DFT results

cubic perovskite cesium tin fluoride by PET-MAD-S 1.6 (machine-learned potential) → average volume per atom 21 Å3/atom; vs experimental value: CsSnF3 (P21/c): volume = 22.72 Å³/atom (296 K, diffraction)